DFT results

Crystal & Space group & Case & Theory & Atomic volume [Å³/atom] & experiment \\
\hline
Sc3As2S & Immm & -3% biaxial strain in the (100) plane & DFT (PBEsol) & 18.1 & - \\
RbCu2VS4 & Ama2 & - & MACE-MPA-0 (machine-learned potential) & 24.3 & volume = 22.71 Å³/atom (293 K, diffraction) \\